C54 TiGe2 (Fddd): calculated and measured properties

Volume
- calculated, r2SCAN meta-GGA: 15.83 Å³/atom
- calculated, HISS+SOC: 15.44 Å³/atom
- calculated, r2SCAN+D3(BJ)-ATM: 15.61 Å³/atom
- calculated, vdW-DF2: 18.03 Å³/atom
- calculated, GGA-PBEsol: 15.49 Å³/atom
- calculated, HSEsol: 15.23 Å³/atom
- calculated, CHGNet 0.3.0 (machine-learned potential): 16.18 Å³/atom
- calculated, MS-PBEl: 15.82 Å³/atom
- calculated, rev-vdW-DF2: 16.11 Å³/atom
- calculated, SCAN: 15.63 Å³/atom
- calculated, GGA-PBE: 16.16 Å³/atom
- calculated, DFT-LDA: 15.13 Å³/atom
- calculated, HSE06 hybrid DFT: 15.67 Å³/atom
- calculated, HSE03: 15.74 Å³/atom
- lab: 15.97 Å³/atom (diffraction)